First-principles data

GaBaPO (#156) by HSE06 => calculated minimum direct energy gap 2.487 eV
Al (#191) by r2SCAN+SOC => volume 16.5 A^3/atom; vs experiment: Al (Fm-3m): volume 16.60 Å³/atom (diffraction)
GeSiC (#156), -3% [0001] uniaxial strain by MACE-MPA-0 (machine-learned potential) => lowest zone-center optical phonon frequency (negative if imaginary) 86.44 cm⁻¹
PtSr<sub>2</sub>Se (#123) by PET-MAD-S 1.6 (machine-learned potential) => second-order elastic constant C<sub>44</sub> 17.97 GPa, Poisson's ratio (Voigt–Reuss–Hill average) 0.249, polycrystalline longitudinal sound velocity 3.567 km s⁻¹, transverse acoustic velocity v<sub>T</sub> in polycrystalline form 2.061 km s⁻¹, elastic Debye temperature θ<sub>D</sub> 219.9 K
Pb<sub>4</sub>HgS<sub>5</sub> (#166) by r2SCAN (remark: doubtful) => average electron effective mass 0.25 m_e
SnHfO<sub>4</sub> (#141) by HSE06+BSE => index of refraction at 589 nm (excitons included) 2.162
ZrCu<sub>4</sub>S<sub>4</sub> (#121) by PBEsol => second-order elastic constant C<sub>13</sub> 68.72 GPa, second-order elastic constant C<sub>33</sub> 122.2 GPa, second-order elastic constant C<sub>44</sub> 34.86 GPa, Poisson's ratio (Voigt–Reuss–Hill average) 0.314, polycrystalline longitudinal sound velocity 5.299 km s⁻¹, transverse acoustic velocity v<sub>T</sub> in polycrystalline form 2.758 km s⁻¹
ZrSn2N4 (R3m) by r2SCAN => lowest zone-center optical phonon frequency (negative if imaginary) 90.89 cm⁻¹, directionally averaged lattice thermal conductivity κ<sub>L</sub> at 300 K 20.01 W m-1 K-1, κ<sub>lat</sub> ⊥ c at 300 K 20.05 W m-1 K-1, c-axis lattice thermal conductivity at 300 K 19.91 W m-1 K-1, average lattice thermal conductivity of the isotopically pure crystal at 300 K 20.49 W m-1 K-1
AlPdRuMn (#216) by mBEEF (remark: not the ground state) => E<sub>form</sub> -0.65 eV/atom
AuAg<sub>2</sub>MnS<sub>4</sub> (#121) by HSE06 => volume 22.2 A^3/atom
ZnBe<sub>3</sub>SeTe<sub>3</sub> (#160) by SevenNet-l3i5 (machine-learned potential) => volume 23.1 A^3/atom
VAlO<sub>4</sub> (#216) by r2SCAN => lowest zone-center optical phonon frequency (negative if imaginary) -25.13 cm⁻¹
YCuP2 (I-4m2) by PBEsol => volume 17.0 A^3/atom; vs experiment: YCuP2 (Cmme): volume 17.13 Å³/atom (diffraction)
SnNiF<sub>6</sub> (#148), at 10 gigapascals by MS-PBEl => volume 11.4 A^3/atom; vs experiment: SnNiF6 (R-3) at ambient pressure: volume 13.18 Å³/atom (diffraction)
ordered HgSe<sub>0.75</sub>Te<sub>0.25</sub> (#160) by r2SCAN => volume 31.0 A^3/atom
AuPt<sub>2</sub>Hf (#139), under biaxial strain of +1% in the (001) plane by r2SCAN-L => density of states within about 0.2 eV of the Fermi energy 0.295 states/eV per atom, mean Fermi speed 6.727 10⁵ m/s, E<sub>strain</sub> 2.445 meV atom⁻¹, mean biaxial stress (tension positive) 2.488 GPa
AlPGeS (#156), fixed AlPSiS cell by vdW-DF3-opt1 (remark: without LO-TO splitting) => maximum zone-center phonon frequency (no LO-TO splitting) 452 cm⁻¹
SnMg<sub>3</sub>SrN<sub>4</sub> (#8) by r2SCAN => E<sub>form</sub> -0.74 eV/atom
ordered MgS<sub>0.5</sub>Te<sub>0.5</sub> (#160), under biaxial strain of +3% in the (0001) plane by AM05 => volume 29.5 A^3/atom
IrRbS<sub>2</sub> (#166) by MACE-MPA-0+D3(BJ) (machine-learned potential) => E<sub>form</sub> -0.76 eV/atom
Ag5InF8 (C2/m) by r2SCAN (remark: doubtful) => average high-frequency dielectric constant 3.119, mean long-wavelength refractive index 1.766
PtPd<sub>3</sub>Mn<sub>4</sub> (#123) by PET-OMat-S (machine-learned potential) (remark: not the ground state) => E<sub>form</sub> -0.25 eV/atom
Ag<sub>2</sub>BaSi<sub>2</sub> (#139), under biaxial strain of +1% in the (110) plane by HSE06 => calculated band-gap energy 0.00 eV
Al<sub>4</sub>Nb (#166) by HSE06 => volume 16.9 A^3/atom
C11b PdZr<sub>2</sub>, sheared by +1.5% between the [110] and [001] axes by r2SCAN+SOC => density of states within about 0.2 eV of the Fermi energy 0.642 states/eV per atom, mean Fermi speed 4.491 10⁵ m/s, E<sub>strain</sub> 0.840 meV atom⁻¹, shear stress 0.910 GPa
RuSc<sub>4</sub> (#87) by r2SCAN => E<sub>form</sub> -0.31 eV/atom
ordered Sn<sub>0.5</sub>Ge<sub>2.5</sub>C (#160), under biaxial strain of -0.75% in the (0001) plane by HSE06 => volume 18.4 A^3/atom
CoVTa<sub>2</sub> (#71) by r2SCAN (remark: doubtful) => magnetic moment per atom 0.03 μ_B/atom
Cu<sub>2</sub>RbSc<sub>3</sub>O<sub>6</sub> (#12) by HSE06 (remark: doubtful: the cell and its end members may not have kept one structure) => enthalpy of mixing ΔH<sub>mix</sub> from the R-3m end members ScCuO<sub>2</sub> and ScRbO<sub>2</sub> 129.9 meV atom⁻¹
BAl<sub>2</sub>N<sub>3</sub> (#9), under biaxial strain of +2% in the (100) plane by PBEsol => volume 9.1 A^3/atom
CdBaSe<sub>2</sub> (#194) by SG4 => second-order elastic constant C<sub>33</sub> 85.87 GPa, second-order elastic constant C<sub>44</sub> 20.15 GPa, Poisson's ratio (Voigt–Reuss–Hill average) 0.343, polycrystalline longitudinal sound velocity 3.517 km s⁻¹, transverse acoustic velocity v<sub>T</sub> in polycrystalline form 1.718 km s⁻¹, elastic Debye temperature θ<sub>D</sub> 189.9 K
Sc2MoB6 (P6/mmm) by LDA (VWN) => calculated band-gap energy 0.00 eV